Q: What does DFT (LDA) give for B2Al2NAsP2 in C2?
A: The highest zone-centre vibration of the computed cell is 851.0 cm⁻¹.

Task: estimate the DFT-r2SCAN result for Zr5Sn3O16 in P1.
Answer: highest zone-centre vibration of the computed cell 767.4 cm⁻¹ and energy of mixing from ZrO2 and SnO2 in the Pbca structure 13.24 meV/atom

Task: estimate the DFT-r2SCAN result for wurtzite-stannite Cu2ZnSnSe4.
Answer: highest zone-centre vibration of the computed cell 231.8 cm⁻¹

Q: What does PET-OMAD-S+D3(BJ) (machine-learned potential) give for CdCl2 in R-3m?
A: The highest zone-centre vibration of the computed cell is 242.4 cm⁻¹.

Task: estimate the DFT-PBEsol result for AlBAs2 in Pmn21.
Answer: highest zone-centre vibration of the computed cell 607.1 cm⁻¹

Task: estimate the r²SCAN+D3(BJ)-ATM result for BaSrCaF6 in Imm2.
Answer: highest zone-centre vibration of the computed cell 352.6 cm⁻¹ and energy of mixing from Ba2CaF6 and Sr2CaF6 in the Immm structure 9.686 meV/atom

Task: estimate the DFT-PBEsol result for KI2 in P-1.
Answer: highest zone-centre vibration of the computed cell 165.5 cm⁻¹

Q: What does optB88-vdW give for CaSnSe2 in P4/mmm?
A: The highest zone-centre vibration of the computed cell is 173.9 cm⁻¹.

Q: What does DFT-r2SCAN give for Sr2ZnSeO6 in Fm-3m?
A: The highest zone-centre vibration of the computed cell is 731.5 cm⁻¹.

In experiments on unstrained RbFeSe2 (C2/c), the ordered moment is 2.66 μB (powder, for Fe, neutron diffraction).
Task: estimate the DFT-r2SCAN result for RbFeSe2 in C2/c ((010) biaxial strain, ε∥ = +1.6%, ε⊥ = 0).
Answer: highest zone-centre vibration of the computed cell 292.9 cm⁻¹, largest spin moment on one atom 3.463 μB, energy relative to the unstrained cell 2.438 meV/atom and mean in-plane stress, positive in tension 0.770 GPa

Q: What does DFT-HSE06 give for InBr in Cmcm?
A: The highest zone-centre vibration of the computed cell is 91.01 cm⁻¹.

Task: estimate the DFT-r2SCAN result for Sb2ScAlO6 in R3m.
Answer: highest zone-centre vibration of the computed cell 760.3 cm⁻¹ and energy of mixing from SbAlO3 and SbScO3 in the R3m structure 13.10 meV/atom